Mg$_{2}$AlBiO$_{6}$ (#146), +1.6% biaxial strain in the (0001) plane, other dimensions held | r²SCAN (remark: doubtful) | hole conductivity effective mass (directional harmonic mean) 2.201 m₀
ordered Hf$_{0.5}$Zr$_{0.5}$TiVRu (#115) | SevenNet-l3i5 (machine-learned potential) (remark: not the ground state; without LO-TO splitting) | highest-frequency Γ mode without LO–TO splitting 210 cm-1
Pd$_{3}$Ag$_{2}$Pb (#65) | HSE (remark: doubtful: it includes the strain energy of another functional's geometry) | heat of formation -0.29 eV per atom
Mg$_{2}$Zn$_{5}$O$_{7}$ (#44), Imm2 order with 43% unlike pairs | HSE | heat of formation -1.89 eV per atom
L10 NiFe (#123), +0.75% uniaxial strain along [110] | GGA-PBEsol | V/N 10.8 Å³ per atom; vs lab value: unstrained NiFe (P4/mmm): volume = 11.49 Å³/atom (diffraction)
A15 Ta$_{3}$Au, +2.4% uniaxial strain along [110] | GGA-PBEsol | average DOS within approximately ±0.2 eV of the Fermi level 1.423 states/eV per atom | E(ε) − E(0) 3.506 meV per atom | axial stress under uniaxial loading (tensile positive) 3.403 GPa
Cu$_{3}$Se$_{2}$ (#63) | PET-OMat-S (machine-learned potential) | Voigt–Reuss–Hill shear modulus 15.09 GPa | modulus of elasticity (Hill average) 42.89 GPa | ν (Hill average) 0.421 | polycrystalline longitudinal sound velocity 3.920 km/s | transverse sound velocity v$_{t}$ of the polycrystalline aggregate 1.446 km/s | θ$_{D}$ from the mean sound velocity 193.8 K
Rb3K2LiBi2 (R-3m) | GGA-PBEsol | theoretical bandgap 0.20 eV